Simulation summary

Ni2SSe in P-6m2 / PET-OMat-S (machine-learned potential) / formation energy from the elements -0.2 eV per atom
delta-titanium hydride (111) surface, t_film = 10.2 Å / GGA-PBE / distance between the top and bottom atomic planes of the slab 9.426 Å / shortest interatomic distance d_min 1.897 Å
ZnTe in F-43m / RPBE / average electron effective mass 0.08 m₀ [measured: electron mass 0.12 m_e (weighted average over directions)]
FeCoNi in I4mm / PET-OMat-S (machine-learned potential) / bulk modulus K 170 GPa [measured: FeCoNi (alloy, Fm-3m): bulk modulus 177 GPa (from single-crystal sound velocities)]
Mg2SSe (11-20) surface in R3m, t_film = 8.3 Å / LDA (remark: doubtful: it includes the strain energy of another functional's geometry) / surface energy 0.6 J/m2
lithium iron arsenide, (100)-oriented film, around 8 angstroms thick, outermost lithium swapped out for silver / LDA / calculated band gap E_g 0.0 eV
CoNi3Si4 in R3, point defect Al_Si (next to 1 Co, 6 Ni and 6 Si), x_Al = 25% / r²SCAN (remark: doubtful: the average over energy may be far from the value at the Fermi level itself, and can even change the other way) / D(E) averaged from about 0.4 eV below to about 0.4 eV above E_F 0.307 states/eV per atom
hafnium titanate (010) surface in Pc, t_film = 14.8 Å / LDA / ionization potential (IP) 7.5 eV
CsKTeCl6 in F-43m, point defect v_Cl⁰, 36 atoms/cell / GGA-PBE / largest on-site spin moment 0.301 μ_B
TaMo3S8 in P-6m2, point defect N_S (site 1 of 4), x_N = 12.5% / LDA / D(E) averaged from about 0.4 eV below to about 0.4 eV above E_F 0.076 states/eV per atom
BiSbSeTe2 in C2/m, two-dimensional structure, 2-layer stack / PBE+rVV10L / EA 4.5 eV
alpha-germanium nitride, point defect v_Ge⁰ (site 2 of 2), 28 atoms/cell / GGA-PBE (remark: doubtful: the moment doesn't fit the electron count, so bands are partly filled on this k-mesh) / total magnetic moment per cell 3.502 μ_B / largest on-site spin moment 0.605 μ_B
Mo2SSe3 in P3m1, neutral F interstitial, 24-atom cell, from the pure elements / PBE+D3(BJ) / energy of formation -0.3 eV
V2Pt5NiSi8 in Pm / GGA-PBEsol / formation energy from the elements -0.6 eV per atom
AgSnSe2 in R-3m, (11-20) surface, 8.1 Å film / GGA-PBE / calculated direct gap E_g,dir 0.642 eV
BiSbTe3 in C2/m / r²SCAN+rVV10 / calculated direct gap E_g,dir 0.164 eV
ScHF2 in P4/mmm, point defect Cu_i⁰, 32-atom supercell, referenced to the pure elements / PET-OMat-S+D3(BJ) (machine-learned potential) / energy of formation 1.6 eV
AgAu in P4/mmm / WC / D(E) averaged from about 0.4 eV below to about 0.4 eV above E_F 0.262 states/eV per atom
WRuO4 in P-421m, F substituting for O (next to 2 Ru and 1 W), 1 in 16 / GGA-PBEsol / D(E) averaged from about 0.4 eV below to about 0.4 eV above E_F 0.326 states/eV per atom
W2Mo3Si3 in C2/c / GGA-PBEsol / D(E) averaged from about 0.4 eV below to about 0.4 eV above E_F 0.587 states/eV per atom
silicon disulfide in P21/c, two-dimensional structure, 2-layer stack / HSE06@PBE / calculated band gap E_g 4.3 eV
YIn2N3 in Cmcm / r²SCAN / harmonic mean of the directional hole effective masses 0.666 m₀
C54 titanium disilicide in Fddd, point defect Sc_Ti, doped at 1 in 12, biaxially strained by -3% in the (010) plane / r²SCAN / D(E) averaged from about 0.4 eV below to about 0.4 eV above E_F 0.340 states/eV per atom
tungsten / GGA-PBEsol / cell parameter a 3.153 Å [measured: a = 3.15 Å (bcc, 298 K)]